1. magnesium zinc telluride (MgZn2Te3) (space group Cmc2_1): GGA-PBEsol highest zone-centre vibration of the computed cell 247.8 cm⁻¹, energy of mixing from ZnTe and MgTe in the P63mc structure 9.794 meV/atom
2. intermetallic Sc2PdRh (space group P4/mmm): HSE volume 17.2 Å³/atom
3. intermetallic VPd (space group P4/mmm): revTPSS density of states within about 0.2 eV of the Fermi level 0.910 states/eV per atom, mean Fermi velocity 3.953 10⁵ m/s
4. magnesium aluminum selenide (MgAl2Se4) (space group I-4): GGA-PBEsol lowest optical phonon at the zone centre (negative if imaginary) 78.81 cm⁻¹, mean electronic relative permittivity 5.703, long-wavelength refractive index (mean over directions) 2.388, birefringence (extraordinary less ordinary index) 0.037
5. Hf4CO3 (space group Pm-3m): GGA-PBEsol density 13.76 g/cm³, mean distance to the nearest neighbour 2.269 Å, lattice constant a 4.538 Å, mean distance from the O site to its 6 nearest neighbours 2.269 Å
6. beryllium magnesium selenide (BeMgSe2) (space group C2): GGA-PBEsol static dielectric constant 8.2
7. CaMg3Bi2N6 (space group P1): HISS+SOC theoretical smallest direct gap 2.281 eV
8. RbLi2F3 (space group I4/mmm): GGA-PBEsol formation energy -2.86 eV/atom
9. ordered In0.25Ga0.625Al0.125P (space group P3m1): MS0 theoretical smallest direct gap 1.249 eV
10. intermetallic CrLi8 (space group I4/mmm): AM05 density of states within about 0.2 eV of the Fermi level 0.439 states/eV per atom, spin polarisation near the Fermi level -7.69 %, largest spin moment on one atom 4.021 μB
11. molybdenum lead antimonide (Mo2Pb3Sb) (space group Fmm2): rSCAN density of states within about 0.2 eV of the Fermi level 0.558 states/eV per atom
12. tantalum silicide (TaSi2) (space group Fddd), +6.75% shear, axes [100] and [001]: SCAN density of states within about 0.2 eV of the Fermi level 0.272 states/eV per atom
13. LaYV2O8 (space group I-4): GGA-PBEsol formation energy -3.06 eV/atom
14. Ag2ZnSnSTe3 (space group Cm): optB88-vdW formation energy -0.28 eV/atom
15. Zr2NiSi2 (space group Immm): r²SCAN volume 15.9 Å³/atom
16. intermetallic Au2CuAl (space group P4/mmm): WC (remark: doubtful: it includes the strain energy of another functional's geometry) formation energy -0.28 eV/atom
17. Pb2SSe (space group I41/amd), at 1 GPa: HSE change in volume -1.774 %
18. CuSn4 (space group Ccce), +2% uniaxial strain along [010], other dimensions held: GGA-PBEsol density of states within about 0.2 eV of the Fermi level 0.441 states/eV per atom, uniaxial stress, positive in tension 2.159 GPa
19. ordered LiGaS0.5Te1.5 (space group C2): r²SCAN (remark: without LO-TO splitting) highest zone-center phonon 356 cm-1
20. aluminum sulfide (Al2S3) (space group C2/m): HSE06+D3(BJ) theoretical band gap 3.21 eV [experimental value: Al2S3 (P61): band gap 4.1 eV]
21. CaC2-III (space group C2/m): GGA-PBEsol static dielectric constant 9.2
22. ordered Ca0.25Sr0.75S (space group P4/mmm): GGA-PBEsol (remark: without LO-TO splitting) highest zone-center phonon 278 cm-1
23. intermetallic Sr2Ca (space group I4/mmm): GGA-PBEsol (remark: doubtful: the average over energy may be far from the value at the Fermi level itself, and can even change the other way) density of states within about 0.2 eV of the Fermi level 1.162 states/eV per atom
24. Fe2CoPd2Ni (space group P4mm): GGA-PBEsol elastic constant C13 166.7 GPa, elastic constant C33 287.8 GPa, elastic constant C44 125.0 GPa, largest spin moment on one atom 2.902 μB, Poisson's ratio (Hill average) 0.304, longitudinal speed of sound in a polycrystal 5.775 km/s
25. intermetallic Ca2Pd3Ag (space group R-3m): MACE-MPA-0 (machine-learned potential) shear modulus (Hill average) 34.31 GPa, Young's modulus (Hill average) 89.28 GPa, elastic constant C11 127.2 GPa, elastic constant C12 48.39 GPa, elastic constant C13 47.27 GPa, elastic constant C33 133.9 GPa
26. gallium oxide (Ga2O3) (space group R-3): evGW@r²SCAN theoretical band gap 5.49 eV [experimental value: Ga2O3 (β, C2/m): band gap 4.85 eV (approximate)]
27. barium scandium aluminum oxide (Ba2ScAlO5) (space group Imma): GGA-PBEsol elastic Debye temperature 478.7 K
28. intermetallic CaMg2Bi2 (space group P-3m1), +1.5% equibiaxial strain in (0001), other strain components zero: r²SCAN energy relative to the unstrained cell 4.094 meV/atom, mean in-plane stress, positive in tension 1.433 GPa
29. strontium titanium aluminum oxide (Sr3TiAl2O9) (space group P-3m1), +1% equibiaxial strain in (0001), other strain components zero: GGA-PBEsol theoretical band gap 0.00 eV
30. cadmium lead tin telluride (CdPb2Sn2Te5) (space group Imm2): SevenNet-l3i5 (machine-learned potential) lowest optical phonon at the zone centre (negative if imaginary) -34.34 cm⁻¹
31. Sr2SnO4 (space group Cmce), -3% biaxial strain in the (100) plane: rigid-ion Morse (force field) (remark: doubtful) lowest optical phonon at the zone centre (negative if imaginary) 82.27 cm⁻¹
32. indium oxide (In2O3) (space group C2/m): GGA-PBEsol volume 13.2 Å³/atom [experimental value: In2O3 (R-3c): volume 12.61 Å³/atom (diffraction)]